Computed values

Calculations on chalcopyrite zinc tin phosphide (space group I-42d, No. 122) with DFT (r2SCAN) yield a binding energy per atom relative to free atoms of 3.15 eV per atom. Calculations on sodium molybdate (Na₂MoO₄) (space group Fd-3m, No. 227) with r2SCAN+D4 yield a static dielectric constant κ of 5.8. Experiment gives Na2MoO4 (Fd-3m) a static permittivity of 4.1 (ceramic, microwave, 13.394 GHz). Calculations on Fe₂O₄Yb (space group R-3m, No. 166) with DFT-PBE yield a cell length a of 3.446 angstrom and a unit-cell parameter c of 25.468 angstrom. In the lab, it shows a = 3.45 Å. With RPBE, we obtain for NbNi3 (space group Pmmn) an E_f of -0.30 eV per atom. In experiments on NbNi3 (Pmmn), the formation enthalpy is -130 kJ/mol, or -0.33 eV per atom (give or take 0.049, by calorimetry). Calculations on Heusler MnNi₂Sn (space group Fm-3m, No. 225) with B3LYP yield an E_f of -0.23 eV per atom. In experiments on it, the formation enthalpy is -118.8 kJ/mol (298 K, direct reaction calorimetry). With PBE0, we obtain for cotunnite-type lead bromide an E_f of -1.00 eV per atom. Experiment gives PbBr2 (Pnma) a formation enthalpy of -278.7 kJ/mol (orthorhombic, 298 K). With PET-OMat, harmonic, on a structure that the potential relaxed and DFT didn't, we obtain for Cr2O3 (space group R-3c) (remark: without LO-TO splitting) a highest optical phonon frequency at Γ of 636 cm^-1. Calculations on zircon-type thulium phosphate with PBE+D3 yield a stiffness matrix element C33 of 374 GPa, a stiffness matrix element C44 of 81.4 GPa and a stiffness matrix element C66 of 21.2 GPa. Experiment gives it a C44 of 67 GPa (zircon, earlier measurement) and a C66 of 16 GPa (zircon, earlier measurement).